Calculated properties

compound; space group; case; experimental value; theory; remark; result
tetragonal RbLiGaSbTeO₈; P4̄, No. 81; -; -; GGA-PBEsol; -; net moment 0.0 μB/atom
orthorhombic Cu₃Al (100); Pmmn, No. 59; -; -; r2SCAN+rVV10; -; work function 5.0 eV
rhombohedral InNbO₃; R3̄, No. 148; -; -; HSE; -; calculated band gap 1.5 eV
BaZnGe; P63/mmc; -; -; r²SCAN; -; mean energy of a set of vacancies 1.71 eV
orthorhombic NaLiO; Pnma, No. 62; -; -; r²SCAN; -; bulk modulus 65 GPa
BeSnN2; Pna21; -; -; r²SCAN; -; volume 11 Å³/atom
Ta2O5; Pmmn; interstitial F; -; the study of a defect (r2SCAN, against HSE06's band edges, with one trapped carrier's self-interaction removed); -; "defect's formation energy in mid-gap, under the growth that favours it 0.49 eV; mid-gap cost of interstitial F from its element -2.53 eV"
RbCoSe2; C2/c; (010) surface; -; r2SCAN+rVV10; -; surface energy 0.2 J/m2
orthorhombic CuAl; Pmma, No. 51; -; CuAl (C2/m): band gap = 0 eV (metallic, no gap); r²SCAN; -; calculated band gap 0.0 eV
orthorhombic FeNi₂; Cmcm, No. 63; -; FeNi2 (alloy, Fm-3m): saturation moment per atom = 1.444 μB (2 K, SQUID); r²SCAN; -; net moment 1.4 μB/atom
orthorhombic NaAuIn₃Pb; Cmcm, No. 63; compare: mixture; -; DFT-LDA; -; "volume in LDA 24.18 Å³ per atom; formation energy in LDA -0.203 eV per atom"
trigonal PbLu₄Bi₇Te₁₈; P3̄m1, No. 164; -; -; r2SCAN+rVV10; -; bulk modulus 30 GPa
monoclinic WOsIr₂; P2/m, No. 10; -; -; GGA-PBEsol; -; "density 21.96 g/cm³; energy above competing phases 176 meV/atom; states at Fermi level 0.71 per eV per atom"
Ca3SnO; R-3m; (10-14) surface; -; r²SCAN; may be polar; surface energy 1.0 J/m2
hexagonal ordered BeSe₀.₇₅S₀.₂₅; P6₃mc, No. 186; -; -; HSE; -; calculated band gap 3.9 eV
T2-MgAl₂C₂; -; -; -; HSEsol; -; calculated band gap 2.5 eV
orthorhombic antimony selenide; Pnma, No. 62; -; smallest direct gap = 1.17 eV (orthorhombic, 298 K), band gap = 1.2 eV (orthorhombic), density = 5.81 g/cm³ (orthorhombic); HSE06+D3; -; "calculated least direct gap 0.99 eV; calculated band gap with spin-orbit coupling 0.89 eV; density 5.88 g/cm³; energy above competing phases 25 meV/atom"
Ni6Ta2Mo2O17; R32; -; -; r2SCAN+U+rVV10; -; "largest atomic moment 1.70 μB; magnetisation 0.00 T; lead of parallel spins over the best other order -14 meV per magnetic atom"
smithsonite (zinc carbonate); R3̄c, No. 167; -; density = 4.3 g/cm³ (smithsonite, single crystal, specific gravity); r²SCAN; -; "density 4.46 g/cm³; energy above competing phases -101 meV/atom; cohesive energy 5.10 eV/atom"
TiSiS; I4/mmm; -; -; r²SCAN; the magnetic order is undecided; "largest atomic moment 0.22 μB; magnetisation 0.06 T; lead of parallel spins over the best other order 1 meV per magnetic atom"
cubic RuBe₅; F4̄3m, No. 216; -; -; r²SCAN; -; net moment 0.0 μB/atom
trigonal K₂NiC₂; P3̄m1, No. 164; -; -; HSE; -; calculated least direct gap 1.12 eV
LiOCN; R3m; -; -; r²SCAN; -; net moment 0.0 μB/atom
TiO2; C2/m; -; -; r2SCANh; -; net moment 0.0 μB/atom
tetragonal Fe₄Ga; I4/m, No. 87; -; -; r²SCAN; -; calculated band gap 0.0 eV
In2ThI6; P21/c; -; -; r2SCAN+rVV10; -; energy of formation -1.0 eV/atom
CsBeAl2SbTe3; C2221; -; -; HSE06+D3; -; net moment 0.0 μB/atom
orthorhombic BaO₃; Aea2, No. 41; -; -; r²SCAN; -; "density 4.59 g/cm³; energy above competing phases 103 meV/atom; cohesive energy 4.11 eV/atom"
Sc2Hf2CN3; R-3m; -; -; r²SCAN; -; "density 8.85 g/cm³; energy above competing phases 49 meV/atom; cohesive energy 7.20 eV/atom; states at Fermi level 0.15 per eV per atom"
rhombohedral LiTaB₃; R3̄m, No. 166; -; -; r²SCAN; -; "shear modulus 64 GPa; Young's modulus 154 GPa"
triclinic Tl₂₃Cu₈MoIBr₄₇; P1, No. 1; -; -; r2SCAN+U+rVV10; -; "shear modulus 8 GPa; Young's modulus 23 GPa"
hexagonal Bi₃(TeO₆)(BO₃); P6₃, No. 173; -; -; HSE; -; calculated least direct gap 4.14 eV